Computed values

Within r²SCAN, tetragonal GaB₂As₂Sb [No. 119] is found to have a harmonic average of the effective mass of holes over crystal directions of 0.173 m_e.
zinc-blende ZnS [No. 216] (+3% isotropic strain within the (001) plane) was studied in GGA-PBEsol, where its harmonic average of the effective mass of holes over crystal directions equals 0.360 m_e and its strain-induced change in total energy equals 8.438 meV atom⁻¹. In experiments on unstrained ZnS (zincblende, F-43m), the hole mass is 0.59 m_e (300 K).
Within WC, cadmoselite (CdSe) is found to have a harmonic average of the effective mass of holes over crystal directions of 0.159 m_e. When it is measured, the hole mass is 0.6 m_e (density-of-states).
Within LDA (VWN), 2H-SnS₂ (-0.5% isotropic strain within the (0001) plane) is found to have a harmonic average of the effective mass of holes over crystal directions of 0.854 m_e.
ScAlN2 [P3m1] (-4.5% biaxial strain in the (0001) plane) was studied in GGA-PBEsol, where its harmonic average of the effective mass of holes over crystal directions equals 1.569 m_e, its VRH shear modulus G equals 56.46 GPa, its Young's modulus (Voigt–Reuss–Hill average) equals 154.6 GPa, its single-crystal elastic constant C11 equals 311.7 GPa and its single-crystal elastic constant C12 equals 147.4 GPa.
Within optB88-vdW, cubic perovskite CsCdF3 [Pm-3m] (remark: doubtful) is found to have a harmonic average of the effective mass of holes over crystal directions of 1.041 m_e.
Within r²SCAN, half-Heusler TiNiSn (at 7.5 GPa) is found to have a harmonic average of the effective mass of holes over crystal directions of 0.850 m_e.
Within rSCAN, cubic Au₂S [No. 224] (at 4 GPa) is found to have a harmonic average of the effective mass of holes over crystal directions of 0.423 m_e.
Within SCAN, Ca2TeS [P4/mmm] is found to have a harmonic average of the effective mass of holes over crystal directions of 0.378 m_e and an enthalpy of mixing ΔH_mix from the Fm3̄m end members CaS and CaTe of 122.9 meV atom⁻¹.
Within optB86b-vdW, ZnTe (-3.6% isotropic strain within the (001) plane) is found to have a harmonic average of the effective mass of holes over crystal directions of 0.179 m_e, a strain-induced change in total energy of 15.51 meV atom⁻¹ and an average in-plane stress (σ_xx + σ_yy)/2 (tensile > 0) of -2.506 GPa. In the lab, unstrained ZnTe (F-43m) shows a hole mass of 0.68 m_e.
minrecordite (CaZnC₂O₆) was studied in rSCAN, where its harmonic average of the effective mass of holes over crystal directions equals 2.246 m_e.
w-BN [P63mc] (-0.8% biaxial strain in the (11-20) plane) was studied in mBJ, where its harmonic average of the effective mass of holes over crystal directions equals 0.709 m_e.
Within GGA-PBEsol, trigonal GaAlN₂ [No. 156] (-1% isotropic strain within the (112̄0) plane) is found to have a harmonic average of the effective mass of holes over crystal directions of 0.701 m_e, a VRH shear modulus G of 112.0 GPa, a Young's modulus (Voigt–Reuss–Hill average) of 284.5 GPa, a strain-induced change in total energy of 2.864 meV atom⁻¹ and an average in-plane stress (σ_xx + σ_yy)/2 (tensile > 0) of -3.964 GPa.
Within GGA-PBE, AlN ((0001) biaxial strain, ε_∥ = +4.5%, ε_⊥ = 0) is found to have a harmonic average of the effective mass of holes over crystal directions of 0.604 m_e, a strain-induced change in total energy of 60.41 meV atom⁻¹ and an average in-plane stress (σ_xx + σ_yy)/2 (tensile > 0) of 18.48 GPa.
MgHg2S3 [I-4m2] was studied in GGA-PBE, where its harmonic average of the effective mass of holes over crystal directions equals 0.184 m_e.
vacancy-ordered double perovskite Cs₂SnCl₆ was studied in AM05 (remark: doubtful), where its harmonic average of the effective mass of holes over crystal directions equals 2.132 m_e.
A-type La₂O₃ was studied in LDA (remark: doubtful), where its harmonic average of the effective mass of holes over crystal directions equals 1.605 m_e.
CaZn3O4 [P-43m] was studied in MS2, where its harmonic average of the effective mass of holes over crystal directions equals 0.851 m_e.
trigonal HfSiC₂ [No. 156] (+1.6% isotropic strain within the (0001) plane) was studied in TASK (remark: doubtful), where its harmonic average of the effective mass of holes over crystal directions equals 4.660 m_e.
Within GGA-PBEsol, tetragonal Cd₂PbS₃ [No. 119] (remark: doubtful) is found to have a harmonic average of the effective mass of holes over crystal directions of 0.491 m_e.
antifluorite Li₂Se (at 2 GPa) was studied in r2SCAN+SOC, where its harmonic average of the effective mass of holes over crystal directions equals 0.585 m_e.
tetragonal Mg₂ZnO₃ [No. 139] ((001) biaxial strain, ε_∥ = +2.25%, ε_⊥ = 0) was studied in GGA-PBE, where its harmonic average of the effective mass of holes over crystal directions equals 0.885 m_e.
rock-salt CaSe was studied in LDA, where its harmonic average of the effective mass of holes over crystal directions equals 0.355 m_e, its VRH shear modulus G equals 37.86 GPa, its Young's modulus (Voigt–Reuss–Hill average) equals 93.14 GPa, its single-crystal elastic constant C11 equals 133.4 GPa, its single-crystal elastic constant C12 equals 19.53 GPa and its single-crystal elastic constant C44 equals 28.65 GPa.
Within GGA-PBE, cristobalite-type BPO₄ (remark: doubtful) is found to have a harmonic average of the effective mass of holes over crystal directions of 3.828 m_e.
anatase TiO₂ [No. 141] (+1% isotropic strain within the (001) plane) was studied in GGA-PBEsol, where its harmonic average of the effective mass of holes over crystal directions equals 1.380 m_e, its strain-induced change in total energy equals 1.901 meV atom⁻¹ and its average in-plane stress (σ_xx + σ_yy)/2 (tensile > 0) equals 2.870 GPa. As measured, unstrained TiO2 (anatase, I41/amd) has a hole mass of 0.8 m_e (298 K).
NaCl-type SrSe (under uniaxial strain of -2.4% in the [110] direction) was studied in LDA, where its harmonic average of the effective mass of holes over crystal directions equals 0.378 m_e, its strain-induced change in total energy equals 3.708 meV atom⁻¹ and its σ (uniaxial, tension positive) equals -1.707 GPa.
CdTe (+1.2% isotropic strain within the (001) plane) was studied in r²SCAN, where its harmonic average of the effective mass of holes over crystal directions equals 0.203 m_e, its strain-induced change in total energy equals 1.214 meV atom⁻¹ and its average in-plane stress (σ_xx + σ_yy)/2 (tensile > 0) equals 0.469 GPa. When unstrained CdTe (zincblende, F-43m) is measured, the hole mass is 0.66 m_e.
Within LDA, wurtzite ZnO [P63mc] (-2.25% biaxial strain in the (0001) plane) is found to have a harmonic average of the effective mass of holes over crystal directions of 0.459 m_e, a strain-induced change in total energy of 8.784 meV atom⁻¹ and an average in-plane stress (σ_xx + σ_yy)/2 (tensile > 0) of -5.459 GPa. In the lab, unstrained ZnO (wurtzite, P63mc) shows a hole mass of 0.59 m_e (single value).
CaMg2As2 [P-3m1] (on the lattice of CaMg2Sb2) was studied in WC, where its harmonic average of the effective mass of holes over crystal directions equals 0.176 m_e.
rhombohedral AlInN₂ [No. 166] was studied in WC, where its harmonic average of the effective mass of holes over crystal directions equals 0.682 m_e.
K3AuO [Pm-3m] (-1.5% biaxial strain in the (001) plane, other dimensions held) was studied in GGA-PBEsol (remark: doubtful), where its harmonic average of the effective mass of holes over crystal directions equals 1.828 m_e.
cassiterite (SnO₂) (+2.25% isotropic strain within the (001) plane) was studied in GGA-PBEsol, where its harmonic average of the effective mass of holes over crystal directions equals 1.446 m_e, its VRH shear modulus G equals 84.74 GPa, its Young's modulus (Voigt–Reuss–Hill average) equals 216.1 GPa, its single-crystal elastic constant C11 equals 194.7 GPa and its single-crystal elastic constant C12 equals 119.7 GPa. In experiments on unstrained SnO2 (P42/mnm), the shear modulus is 98 GPa (polycrystal, 293 K), the Young's modulus is 230 GPa (typical, dense ceramic), the C11 is 262 GPa (single crystal, ultrasonic pulse superposition) and the C12 is 177.2 GPa (single crystal).